Calculated properties

LDA (VWN) predicts that CaTlSeCl [R3m] has a reciprocal of the direction-averaged inverse hole effective mass of 0.646 m_e.

PBE0 predicts that ordered AlP₀.₂₅As₀.₅Sb₀.₂₅ [R3m] (+2% uniaxial strain along [0001]) has a theoretical E_g (direct) of 1.992 eV.

HSE06 predicts that MgLa₂TiO₆ [R3̄] has a theoretical energy gap of 4.97 eV.

SCAN+rVV10 gives CsK3AuCl3 [Pm-3m] (+3% biaxial strain in the (111) plane) a volume per atom of 35.7 Å3/atom.

Experiment gives BaZnO2 (P3121) a volume of 16.84 Å³/atom (diffraction). HSE06 predicts that BaZnO₂ [P3₁21] has a volume per atom of 16.9 Å3/atom.

HSE06 gives AuInAg2 [P4mm] a theoretical energy gap of 0.00 eV.

PET-MAD-S 1.6 (machine-learned potential) gives NaAlS₂ [R3m] a volume per atom of 18.2 Å3/atom.

r2SCAN+SOC predicts that Y₂LuGaN [P4/mmm] has a volume per atom of 20.6 Å3/atom.

PBEsol gives ordered Cd₀.₈Mg₀.₂S [R3m] an electron effective mass of 0.14 m_e.

PBEsol gives K4IClBr2 [I-4] a static ε_r of 3.6.

PBEsol predicts that ordered Hg₀.₂₅Zn₀.₂₅Cd₀.₅S₀.₂₅Se₀.₇₅ [Cm] has a volume per atom of 25.8 Å3/atom.

PET-OMat-S+D3(BJ) (machine-learned potential) predicts that GeSbSe3 [R-3] (+1% uniaxial strain along [1-100]) (remark: without LO-TO splitting) has a maximum zone-center phonon frequency (no LO-TO splitting) of 305 cm-1.

As measured, PtSn (P63/mmc) has a volume of 19.78 Å³/atom (diffraction). PBEsol predicts that NiAs-type PtSn [P6₃/mmc] has a volume per atom of 20.0 Å3/atom.

r²SCAN predicts that BaHfN₂ [P4/nmm] has a formation energy from the elements of -1.58 eV per atom.

r²SCAN predicts that Ga₂At₃ [I4₁/amd] (-1.5% biaxial strain in the (110) plane) has a lowest zone-center optical phonon frequency (negative if imaginary) of -44.76 cm-1.

PET-OMat-S (machine-learned potential) predicts that Ti2ZrNi4Sb4 [I-42m] (remark: without LO-TO splitting) has a maximum zone-center phonon frequency (no LO-TO splitting) of 262 cm-1.

PET-OMAD-S (machine-learned potential) gives Al₄BSb₅ [Imm2] a lowest zone-center optical phonon frequency (negative if imaginary) of 47.61 cm-1, an isotropic average of the lattice thermal conductivity tensor at 300 K of 20.34 W/m·K and a direction-averaged lattice contribution to the thermal conductivity at 300 K with every element isotopically pure of 20.71 W/m·K.

DD-r2SCANH gives TlPF₆ [R3̄m] (-0.8% biaxial strain in the (0001) plane) a theoretical E_g (direct) of 9.768 eV.

MS0 predicts that LiCuAl₂Te₄ [I4̄] (remark: doubtful) has an electron effective mass of 0.20 m_e.

r²SCAN predicts that BaScSiF [P4/nmm] (-1.5% biaxial strain in the (100) plane) (remark: without LO-TO splitting) has a maximum zone-center phonon frequency (no LO-TO splitting) of 322 cm-1.

MACE-MPA-0 (machine-learned potential) gives ordered AlP₀.₂₅Sb₀.₇₅ [I4̄2m] (on the lattice of Al4AsSb3) a lowest zone-center optical phonon frequency (negative if imaginary) of 77.13 cm-1.

r²SCAN predicts that Ta₄CO₃ [Pm3̄m] has a ρ of 14.64 g/cm³, an average distance from each atom to its closest neighbor of 2.232 Å, a lattice parameter a of 4.463 Å, an average bond length from C to its 6 closest atoms of 2.232 Å and an average bond length from O to its 6 closest atoms of 2.232 Å.

PBEsol gives HgGa₄P₄Te [R3m] a DOS near E_F (about ±0.2 eV) of 0.080 states/eV per atom.

rVV10 gives Pb2ZnO2I2 [C2/m] (on the lattice of Pb2CdO2I2) (remark: without LO-TO splitting) a maximum zone-center phonon frequency (no LO-TO splitting) of 433 cm-1.

vdW-DF2 predicts that ZrV₅O₃ [P31m] (on the lattice of ZrAg5O3) has a DOS near E_F (about ±0.2 eV) of 1.261 states/eV per atom, a near-E_F spin polarization of 32.87 % and a maximum site-projected spin moment of 2.063 μ_B.

r2SCAN+SOC predicts that MoSi₂C₃ [P6₃mc] has a DOS near E_F (about ±0.4 eV) of 0.288 states/eV per atom.

r²SCAN gives NbC [Cmcm] a lowest zone-center optical phonon frequency (negative if imaginary) of 183.1 cm-1.

r²SCAN predicts that LiAgAl2Se3Te [P1] has a Γ-point frequency of the computational cell's topmost phonon branch of 363.9 cm-1 and a mixing enthalpy with respect to C2 Li₂Al₂Se₃Te and C2 Ag₂Al₂Se₃Te of -1.952 meV per atom.

HSE06 gives Cs₂Se [Fm3̄m] a theoretical E_g (direct) of 3.178 eV.

r2SCAN+SOC predicts that MoSiC₂ [R3m] has a DOS near E_F (about ±0.2 eV) of 0.359 states/eV per atom and an average v_F of 3.170 10⁵ m/s.

PET-MAD-S 1.6 (machine-learned potential) predicts that KGaF₄ [P4/mmm] has a formation energy from the elements of -3.00 eV per atom.

MACE-MPA-0 (machine-learned potential) predicts that Na₂PbGeCl₆ [R3] has a lowest zone-center optical phonon frequency (negative if imaginary) of 53.00 cm-1.